Simulation summary

Crystal; Symmetry; Case; Functional; Result; experiment
orthorhombic manganese iron hafnium nitride (MnFeHfN3); No. 31; -; r2SCAN; "largest atomic magnetic moment 3.64 μ_B; magnetisation μ0M 0.00 T"; -
tetragonal strontium zinc nitride (Sr2ZnN2); No. 139; -; r2SCAN; heat of formation -0.72 eV per atom; -
orthorhombic barium molybdenum oxide (BaMo2O6); No. 62; -; r2SCAN; heat of formation -2.48 eV per atom; -
monoclinic VSCl; No. 11; transition: either; HSE06 fit to orders; "MFA critical temperature from a fit to magnetic orderings calculated with HSE06 272 K; θCW (HSE06, fit to magnetic configurations) 271 K"; -
orthorhombic AlBN2; No. 26; -; r2SCAN; "crystallographic density Dx 2.88 g/cm^3; cohesive energy Ec 6.26 eV per atom"; -
tetragonal intermetallic MgMoCo; No. 129; -; r2SCAN; heat of formation 0.16 eV per atom; -
hexagonal niobium molybdenum manganese phosphide (NbMoMn3P5); No. 187; -; r2SCAN+rVV10; "largest atomic magnetic moment 2.81 μ_B; magnetisation μ0M 0.00 T; absolute spin polarisation at the Fermi level 0.00 %; energy by which FM order is favored over the best competing order -50 meV per magnetic atom"; -
YCu5S4; C2/c; -; r2SCAN+rVV10; computed E_gap 1.44 eV; -
monoclinic CsKFe2VO5(PO4); No. 12; -; r2SCAN+U; "largest atomic magnetic moment 3.96 μ_B; magnetisation μ0M 0.00 T; energy by which FM order is favored over the best competing order -29.6 meV per magnetic atom"; -
La4AsO2; C2/m; -; r2SCAN+rVV10; net magnetic moment μ 0.04 μ_B/atom; -
Fe3(PO4)(OH)6·3H2O; C2/m; -; r2SCAN+U+rVV10; heat of formation -1.40 eV per atom; -
Ag2MnSe3S; P63/mmc; -; r2SCAN+rVV10; "crystallographic density Dx 5.92 g/cm^3; energy relative to competing phases 216 meV atom⁻¹; cohesive energy Ec 3.16 eV per atom; electronic DOS g(EF) 0.48 per eV per atom"; -
hexagonal copper iron rhodium oxide (CuFeRh2O5); No. 187; -; r2SCAN+U; K0 203 GPa; -
orthorhombic intermetallic VPdAu; No. 44; -; r2SCAN; "crystallographic density Dx 12.67 g/cm^3; cohesive energy Ec 4.33 eV per atom; electronic DOS g(EF) 0.32 per eV per atom"; -
monoclinic zinc iron sulfide (Zn2Fe6S11); No. 5; -; HSE06; computed E_gap 2.05 eV; -
V2CoH6; Immm; -; r2SCAN; "largest atomic magnetic moment 1.32 μ_B; magnetisation μ0M 0.00 T; absolute spin polarisation at the Fermi level 0.00 %"; -
YPtGaO5; Pbam; -; r2SCAN+U; net magnetic moment μ 0.00 μ_B/atom; -
hexagonal yttrium beryllium silicide (Y2BeSi3); No. 191; -; r2SCAN; average volume per atom 18.0 A^3/atom; -
CuBeO2; P42/mmc; -; r2SCAN+U; "shear modulus 68 GPa; modulus of elasticity 182 GPa"; -
monoclinic Co2Mn3SiO10(OH)2(301); No. 10; -; r2SCAN+rVV10; surface energy γ 1.60 J/m²; -
La2VTe5; P1; -; r2SCAN+rVV10; "crystallographic density Dx 6.71 g/cm^3; energy relative to competing phases 31 meV atom⁻¹; cohesive energy Ec 4.60 eV per atom; electronic DOS g(EF) 0.23 per eV per atom"; -
brannerite-type manganese(II) metavanadate; No. 12; -; r2SCAN+U; computed E_gap 1.29 eV; band gap 1.31 eV (powder, diffuse reflectance)
triclinic CuInO(AsO4); No. 2; -; r2SCAN+rVV10; "crystallographic density Dx 5.72 g/cm^3; energy relative to competing phases 34 meV atom⁻¹; cohesive energy Ec 4.43 eV per atom"; -
cubic caesium hexafluoronickelate(IV); No. 225; -; HSE06; computed E_gap 4.79 eV; -